cubic CsSnCl3, at the r2SCAN+rVV10 geometry
functional: G₀W₀@r²SCAN, plus r²SCAN's shift by spin-orbit coupling
calculated smallest direct gap: 1.52 eV
observed: band gap = 2.83 eV (cubic perovskite, powder, 300 K, UV-visible diffuse reflectance)

Li2Mo2O5(SeO3)2 in Pmn21
functional: PBE0
calculated smallest direct gap: 4.58 eV